First-principles data

At the AFQMC level, BiInTe3 (R3m) shows a cohesive energy E_c of 2.773 eV/atom.

At the vdW-DF-C09 level, WPtSe2Te2 (P-3m1) (remark: doubtful: differences from other cells or methods may come from unequal k-meshes, smearings or other settings) shows a C44 of 30.05 GPa.

According to r2SCAN+D3(BJ), C4H12F4O2Se2Sn2 (P-1, triclinic) (remark: without LO-TO splitting) has an ω_max(Γ) of 3174 cm⁻¹.

At the rev-vdW-DF2 level, Nb2Sn3S3Se7 (P3m1) shows an electronic DOS in a window of about ±0.4 eV centered on the Fermi energy of 0.351 states/eV per atom.

At the hybrid DFT (HSE06) level, Hf5Ta4 (P-3m1, trigonal) shows a V/N of 20.6 A^3/atom.

According to DFT-PBEsol, Fe8MgTi3 (R3m, rhombohedral) (remark: doubtful) has a magnetic moment of 0.88 μ_B/atom.

According to r2SCAN+D3(BJ), CdClI (P21/m, monoclinic) ([001] axis strained by +3.6%, remaining dimensions unchanged) has an energy difference ΔE with respect to the unstrained lattice of 4.877 meV atom⁻¹ and a uniaxial tensile stress (negative in compression) of 1.556 GPa.

According to hybrid DFT (HSE06), Ca3GeO (Imma, orthorhombic) ([010] axis strained by +2.25%, remaining dimensions unchanged) has a calculated minimum vertical band gap of 0.550 eV, an energy difference ΔE with respect to the unstrained lattice of 4.055 meV atom⁻¹ and a uniaxial tensile stress (negative in compression) of 2.634 GPa. Measurements on Ca3GeO (Imma) find an optical gap of 0.8 eV (from a Tauc plot for a direct gap, at room temperature, by diffuse reflectance, on a pressed powder).

At the hybrid DFT (HSE06) level, MnCo2Ge (Fm-3m) (+1.6% biaxial strain in the (001) plane, other dimensions held) shows a calculated band gap of 0.00 eV. As measured, unstrained MnCo2Ge (L21 Heusler, Fm-3m) has a band gap of 0 eV (metallic, no gap).

According to MGGAC, OSSb (I4/mmm, tetragonal) has an electronic DOS in a window of about ±0.2 eV centered on the Fermi energy of 0.051 states/eV per atom.

At the mTASK level, Cs3FH2 (P-3m1, trigonal) shows a calculated minimum vertical band gap of 6.709 eV.

At the hybrid DFT (HSE06) level, ordered CdSiSb1.5P0.5 (C2, monoclinic) shows a CBM effective mass of 0.12 m_0.

At the hybrid DFT (HSE06) level, ThCu2P2 (P-3m1) (remark: doubtful: it includes the strain energy of another functional's geometry) shows an E_form of -0.90 eV/atom.

At the PET-OMat-S (machine-learned potential) level, Cl6KNiRh (P-31c, trigonal) shows an E_form of -1.12 eV/atom.

According to PET-MAD-S 1.6 (machine-learned potential), AgCdY10 (I4/mmm, tetragonal) has a V/N of 30.6 A^3/atom.

According to WC, MoNb2O8 (Cmm2, orthorhombic) (biaxial ε_∥ = +1%, (001) plane) has a V/N of 14.2 A^3/atom.

At the PET-OMAD-S (machine-learned potential) level, Ag2BeS4Si (C2, monoclinic) (atomic ordering with C2 symmetry) shows a V/N of 18.8 A^3/atom.

According to TM, As2Cu2Th (P-3m1, trigonal) has a V/N of 19.2 A^3/atom.

At the DFT (r2SCAN) level, Al3Ga3S6Se2Te (Cm, monoclinic) (biaxial ε_∥ = +3%, (001) plane) shows a directionally averaged hole effective mass (harmonic mean) of 0.881 m_0, an energy difference ΔE with respect to the unstrained lattice of 10.13 meV atom⁻¹ and a half-trace of the in-plane stress tensor (compression negative) of 2.290 GPa.

At the rVV10 level, CTe2 (carbon ditelluride) (Pbcn, orthorhombic) (under biaxial strain of +1.6% in the (001) plane, other dimensions fixed) (remark: doubtful) shows a directionally averaged hole effective mass (harmonic mean) of 0.349 m_0.

At the hybrid DFT (HSE06) level, FeHfPd6 (P4/mmm, tetragonal) (keeping the HfTiPd6 lattice) shows a near-E_F spin polarization of -6.00 % and a highest spin magnetic moment among all atomic sites of 3.921 μB.

At the hybrid DFT (HSE06) level, AgGa3La2Pd3Pt (Cm, monoclinic) (biaxial ε_∥ = -2%, (001) plane) shows an electronic DOS in a window of about ±0.4 eV centered on the Fermi energy of 0.377 states/eV per atom.

According to PET-OMAD-S (machine-learned potential), ordered HfS0.5Te1.5 (P-3m1, trigonal) (remark: doubtful: it includes the strain energy of another functional's geometry) has an E_form of -1.01 eV/atom.

At the SevenNet-l3i5 (machine-learned potential) level, GaMn4Sn3 (R3, rhombohedral) shows a frequency of the lowest Γ-point optical mode (negative values denote imaginary frequencies) of 45.53 cm⁻¹.